formula	symmetry	case	functional	average volume per atom [Å^3/atom]	experiment
monoclinic gadolinium molybdate	-	-	r²SCAN+U+rVV10	13.5	volume = 13.74 Å³/atom (300 K, diffraction)
rhombohedral La2MgRuO6	#148	-	r²SCAN	12.2	-
orthorhombic Ti2Ni3Rh3	#47	-	r²SCAN	12.8	-
triclinic InMo6Se4S4	#1	-	r²SCAN	20.1	-
trigonal Sb3Te2S	#164	-	r²SCAN+rVV10	30.3	-
orthorhombic Hf3IrN	#63	-	r²SCAN	16.2	-
Ti24Mo8C24N	Pmm2	no spin	r²SCAN	11.1	-
monoclinic bismuth diselenide	#12	-	r²SCAN+rVV10	27.8	-
cubic Hf2TaN4	#227	-	r²SCAN	12.7	-
rhombohedral Ca2Cu12Zn5	#166	-	r²SCAN	14.1	-
rhombohedral Hf2CuGa3	#166	-	r²SCAN	16.0	-
tetragonal La6Sn3O2	#139	-	r²SCAN	29.3	-